With DFT-PBE, we obtain for CoAl in R-3m (C2/m order) a lattice parameter c of 13.13 Å, a density of 5.739 g/cm³ and a mean nearest-neighbour distance of 2.500 Å. Experimentally, CoAl (Pm-3m) has a density of 6.04 g/cm³. With DFT-PBE, we obtain for FeCu3 in P4/mmm, no. 123 a N(E) within ~0.4 eV of E_F of 1.006 states/eV per atom and a maximum site-projected spin moment of 2.691 Bohr magnetons. Calculations on Rb3GdF6 in Fm-3m, no. 225 with PBE+U yield a net spin moment of 0.70 μ_B/atom. With optB88-vdW, we obtain for PtZnSn2 in P-3m1, no. 164 a N(E) within ~0.2 eV of E_F of 0.416 states/eV per atom and an average electron speed at the Fermi level of 8.341 10⁵ m/s. With DFT-r2SCAN, we obtain for Cd5HgS6 in Cm, no. 8 a directionally averaged hole effective mass (harmonic mean) of 0.301 m0. Calculations on IrCo2RuSi4 in Pm with MACE-MPA-0 (machine-learned potential) yield an E_f of -0.57 eV/atom. With HSE06@PBE, we obtain for RbLiTa2O6 in Fm-3m, no. 225 (at p = 2.5 GPa) a calculated E_g of 4.02 eV. With DFT-r2SCAN, we obtain for PtNi3Si4 in Pm (+2.4% biaxial strain in the (010) plane) a calculated E_g of 0.00 eV. With MACE-MPA-0 (machine-learned potential), we obtain for MgPb2Se2Te in Imm2 (+0.75% biaxial strain in the (010) plane) a volume of 29.4 Å^3/atom. With DFT-PBEsol, we obtain for MnCoNi2 in Pmmm (remark: not the ground state) a net spin moment of 1.35 μ_B/atom. Calculations on B2 RuAl in Pm-3m with MACE-MPA-0 (machine-learned potential) yield a volume of 13.6 Å^3/atom. In experiments on RuAl (Pm-3m), the volume is 13.39 Å³/atom (diffraction). With LAK, we obtain for Cs2AgScCl6 in Fm-3m a calculated lowest direct bandgap of 3.880 eV. With SCAN, we obtain for CaPbZrTiO6 in Pm, no. 6 (biaxially strained by +1% in the (010) plane) (remark: doubtful) a conduction-band effective mass of 1.13 m0. Calculations on VO in R-3m (+0.5% uniaxial strain along [0001]) with DFT-PBE yield a volume of 9.7 Å^3/atom. As measured, unstrained VO (Fm-3m) has a volume of 8.57 Å³/atom (diffraction). Calculations on a sheet of Ge with DFT-PBEsol (remark: doubtful) yield a N(E) within ~0.2 eV of E_F of 0.141 states/eV per atom. With DFT-r2SCAN, we obtain for β-YPS (+2% axial strain in the [001] direction) a conduction-band effective mass of 0.53 m0.